DFT results

## monoclinic YCuS2 (Cm, monoclinic)
MS-PBEl results
volume: 20.5 Å³ per atom
expt.: YCuS2 (Pnma): volume 21.06 Å³/atom (diffraction)

## MgSiO3 post-perovskite
rigid-ion Morse (force field) results
volume: 8.7 Å³ per atom
expt.: MgSiO3 (Pbca): volume 10.41 Å³/atom (diffraction)

## tetragonal HfZr2TiO8 (P-42m, tetragonal), (100) in-plane biaxial strain of -1%
optPBE-vdW results
volume: 11.0 Å³ per atom

## tetragonal Zn3Sc2Os (P4/mmm, tetragonal)
PBEsol results
volume: 16.2 Å³ per atom

## tetragonal BeZnSi2Bi4 (I-4, tetragonal)
r2SCAN+SOC results
volume: 29.0 Å³ per atom

## trigonal Ta4CSb2P (P-3m1, trigonal)
r2SCAN results
volume: 17.3 Å³ per atom

## tetragonal Mg4AlSn (P4/mmm, tetragonal)
HSE06 results
volume: 25.1 Å³ per atom

## tetragonal Cs2SeI4 (I4/mmm, tetragonal)
HSE06 results
volume: 54.2 Å³ per atom

## orthorhombic TiTa2C2 (Immm, orthorhombic)
rMS-RPBEl results
volume: 12.8 Å³ per atom

## CaPt3B (P-6m2)
vdW-DF-C09 results
volume: 15.3 Å³ per atom

## tetragonal YCuIn5 (P4/mmm, tetragonal)
HSE06 results
volume: 23.3 Å³ per atom

## trigonal Lu2O2Se (P-3m1, trigonal)
r2SCAN+rVV10 results
volume: 16.0 Å³ per atom

## rhombohedral BaPdZn2 (R-3m, rhombohedral)
PBEsol results
volume: 23.3 Å³ per atom

## tetragonal Rh5Cu (P4/mmm, tetragonal)
PET-OMat-S (machine-learned potential) results
volume: 13.7 Å³ per atom

## tetragonal Ge2N2O (I4/mmm, tetragonal)
r2SCAN results
volume: 13.2 Å³ per atom
expt.: Ge2N2O (Cmc21): volume 13.68 Å³/atom (diffraction)

## trigonal Ba3Se2Te (P-3m1, trigonal)
LDA results
volume: 36.0 Å³ per atom

## Be4Zn4S7Se (P3m1)
LDA results
volume: 16.6 Å³ per atom

## monoclinic TiSn2S6 (C2/m, monoclinic)
HSE06+D3(BJ) results
volume: 20.7 Å³ per atom

## tetragonal CaAgCuSi2 (I-4m2, tetragonal), P = 3 GPa
r2SCAN results
volume: 17.1 Å³ per atom

## Hf3ZrTi2Au3Cu3 (Cmm2), +1.2% uniaxial strain along [001]
r2SCAN results
volume: 17.3 Å³ per atom

## rhombohedral TaIrPtAl (R3m, rhombohedral)
PBEsol results
volume: 15.4 Å³ per atom

## orthorhombic HfZrCN (Pmma, orthorhombic)
PET-MAD-S 1.6 (machine-learned potential) results
volume: 12.2 Å³ per atom

## orthorhombic AlBiO4 (Cmmm, orthorhombic)
r2SCAN results
volume: 11.2 Å³ per atom

## monoclinic BaSiP2O8 (C2/m, monoclinic)
PET-OMAD-S+D3(BJ) (machine-learned potential) results
volume: 12.2 Å³ per atom

## tetragonal Ti2ZrNi (P4/mmm, tetragonal)
HSE06 results
volume: 16.5 Å³ per atom

## monoclinic LiHgBr3 (C2/m, monoclinic)
rVV10 results
volume: 29.2 Å³ per atom

## orthorhombic Sc3In2AlN6 (Amm2, orthorhombic)
SevenNet-l3i5 (machine-learned potential) results
volume: 11.7 Å³ per atom

## orthorhombic Ta5Nb3Au2 (Amm2, orthorhombic)
BEEF-vdW results
volume: 18.2 Å³ per atom

## orthorhombic V6Mo3MnCr2 (Cmmm, orthorhombic)
SevenNet-0 (machine-learned potential) results
volume: 13.3 Å³ per atom

## tetragonal In4GaAs4Sb (I-4m2, tetragonal)
HSE06 results
volume: 28.5 Å³ per atom

## Zn4STe3 (R3m)
Stillinger-Weber (force field) results
volume: 26.1 Å³ per atom

## monoclinic SrCaYAgSe4 (P2/m, monoclinic), (001) in-plane biaxial strain of -1.6%
MACE-MPA-0 (machine-learned potential) results
volume: 26.3 Å³ per atom